We ran PBEsol on Cu$_3$S$_3$SeV (R3m) and found that its E$_f$ is -0.6 eV atom⁻¹.
When the (101) surface of Na2Au (I4/mcm) (11.0 Å film) is calculated with PBE+D4 (remark: doubtful: it includes the strain energy of another functional's geometry), the surface energy per unit area is 0.4 J m-2.
We ran PBE on GeSi$_5$Sn$_2$ (P3m1) and found that its density of electronic states g(E) within roughly 0.4 eV on either side of the Fermi level is 0.079 states/eV per atom.
When Cd₃SSeTe (Cm, monoclinic) is calculated with PBEsol, the minimum optical phonon frequency ω$_{min}$ at the Γ point (imaginary modes negative) is 38.00 cm^-1.
We ran PBE on a neutral Al-on-Mo antisite (next to 12 Al) in Al$_5$CuMo$_2$ (P4/mmm) (32-atom supercell) and found that its average outward movement of the atoms coordinating the defect site is 0.035 Å and its maximum host-atom displacement is 0.156 Å.
We ran WC on Al$_2$CS (R-3m) and found that its density of electronic states g(E) within roughly 0.4 eV on either side of the Fermi level is 0.050 states/eV per atom.
We ran r2SCAN+rVV10 on a neutral Se-on-S antisite (next to 2 Hf and 1 Ti) in HfS$_2$Se$_2$Ti (Pm) (24 atoms per supercell, pure elements as reference) (remark: doubtful: it includes the strain energy of another functional's geometry) and found that its formation energy E$_f$ is 0.5 eV.
When a two-dimensional (2D) nanosheet of MoTe$_4$W (Cm) (4L) is calculated with r2SCAN (remark: doubtful), the ionization potential is 4.9 eV.
When KO$_3$Ta (R3m) is calculated with HSE06, the calculated VBM–CBM gap is 3.5 eV. As measured, KO3Ta (Pm-3m) has a band gap of 3.5 eV (n-type).
When a (100)-oriented surface of AgCoV (Imm2) (7.4 Å slab) is calculated with LDA (remark: doubtful: it includes the strain energy of another functional's geometry), the surface energy per unit area is 2.2 J m-2.
When CoFeNiPt (Cm) is calculated with TPSS, the net magnetization is 1.3 Bohr magnetons per atom. In the lab, Fe0.25Co0.25Ni0.25Pt0.25 (alloy, Fm-3m) shows a saturation moment per atom of 1.456 μB (50 K, isothermal magnetization curve).
We ran vdW-DF-cx on V substituting for Mo in MoCr2Si6 (C222) (1 in 4) and found that its calculated electronic gap between occupied and empty levels is 0.000 eV.
When Cd$_2$STe (P-4m2) is calculated with PBE, the highest phonon frequency at q = 0 for the cell used in the calculation is 238.1 cm^-1.
When a neutral Ta-on-Nb antisite (site 1 of 2) in C$_3$Nb$_4$Ta$_2$ (C2/m) (27-atom supercell) is calculated with r2SCAN, the density of electronic states g(E) within roughly 0.4 eV on either side of the Fermi level is 0.322 states/eV per atom.
We ran HSE06 on α-cristobalite GeO$_2$ and found that its calculated VBM–CBM gap is 5.1 eV. When GeO2 (rutile, P42/mnm) is measured, the band gap is 4.6 eV.
We ran LDA on the (11-20) surface of BAlAsSb (P3m1) (7.5 Å film) and found that its ionization potential is 4.7 eV.
We ran LDA on a two-dimensional (2D) nanosheet of 3R-MoSe$_2$ (1L) and found that its ionization potential is 5.6 eV.
When C$_5$GeSi$_5$Sn (Cm) is calculated with r2SCAN, the V/N is 17 Å^3/atom.
We ran revPBE on a (001)-oriented surface of face-centered cubic Co (8.8 Å slab) (remark: doubtful: it includes the strain energy of another functional's geometry) and found that its surface energy per unit area is 2.7 J m-2. In the lab, Co (Fm-3m) shows a mean surface energy of 2.282 J/m² (high temperature, near melting point).
We ran optB86b-vdW on Te on the Se site (next to 3 Ta) in MoSe$_4$Ta (P-6m2) (sublattice concentration 1/16) (remark: doubtful: it includes the strain energy of another functional's geometry) and found that its substitutional energy is 0.9 eV.
We ran WC on a neutral Na vacancy (14-fold site) in NaPt3B (P6/mmm) (30-atom cell, from the pure elements) (remark: doubtful: it includes the strain energy of another functional's geometry) and found that its formation energy E$_f$ is 1.8 eV.
We ran PBEsol on Sb4As2PNF2 (Cm) (remark: doubtful: it includes the strain energy of another functional's geometry) and found that its E$_f$ is -0.3 eV atom⁻¹.
We ran PBEsol on CdSe$_3$Te$_3$Zn$_5$ (P31m) and found that its density ρ is 5.637 g cm⁻³, its mean nearest-neighbour distance is 2.506 Å, its unit-cell parameter a is 7.246 Å, its cell length c is 6.860 Å, its average distance between Cd and its 4 nearest neighbours is 2.705 Å and its average distance between Zn and its 4 nearest neighbours is 2.541 Å.
When a neutral Ge vacancy (site 1 of 2) in MgZnGe2O6 (R3) (40-atom cell) is calculated with PBE, the net μ$_{spin}$ per cell is 4.001 Bohr magnetons and the maximum local spin moment is 0.461 Bohr magnetons.
When LaB5P (P4mm) is calculated with PBE, the unit-cell parameter a is 4.203 Å, the cell length c is 4.819 Å, the density ρ is 4.368 g cm⁻³, the mean nearest-neighbour distance is 1.884 Å and the minimum distance between any two atoms is 1.651 Å.
When Al on the Hf site in HfPtS$_2$Se$_2$ (Imm2) (sublattice concentration 1/4) is calculated with PBE, the unit-cell parameter a is 7.322 Å, the b lattice parameter is 7.463 Å, the cell length c is 9.924 Å, the average distance from the dopant site to its 6 nearest neighbors is 2.514 Å and the change in cell volume per atom is -2.240 %.
We ran PET-OMat-S (machine-learned potential) on P on the Si site in CGe$_2$Si (P3m1) (sublattice concentration 1/9) and found that its substitutional energy is -0.1 eV.
We ran r2SCAN on a neutral As vacancy (site 6 of 7) in GaAl6As7 (Cm) (42-atom cell, from the pure elements) (remark: doubtful: it includes the strain energy of another functional's geometry) and found that its formation energy E$_f$ is 4.8 eV.
We ran PBE+D3(BJ) on Nb on the Mo site in MoS$_2$Se$_2$W (P-6m2) (sublattice concentration 1/4) and found that its unit-cell parameter a is 3.238 Å, its cell length c is 12.26 Å, its average distance from the dopant site to its 6 nearest neighbors is 2.446 Å and its change in cell volume per atom is 0.481 %.
We ran r2SCAN+D3(BJ) on Ga on the Sn site in S$_2$SnTe$_2$Ti (P3m1) (sublattice concentration 1/4) and found that its unit-cell parameter a is 3.681 Å, its cell length c is 12.84 Å, its average distance from the dopant site to its 3 nearest neighbors is 2.406 Å and its change in cell volume per atom is -2.188 %.
We ran EAM (force field) on FeNi2 (Pmmm) and found that its VRH shear modulus G is 132.5 GPa, its VRH Young's modulus is 341.8 GPa, its polycrystalline Poisson's ratio ν (Hill average) is 0.289, its polycrystalline longitudinal elastic wave velocity v$_l$ is 6.983 km/s, its aggregate shear-wave velocity V$_S$ is 3.801 km/s and its Debye temperature from elastic wave velocities is 577.3 K.
When a (001)-oriented surface of Al$_2$Zn (Immm) (8.5 Å slab) is calculated with PBEsol, the workfunction is 3.9 eV.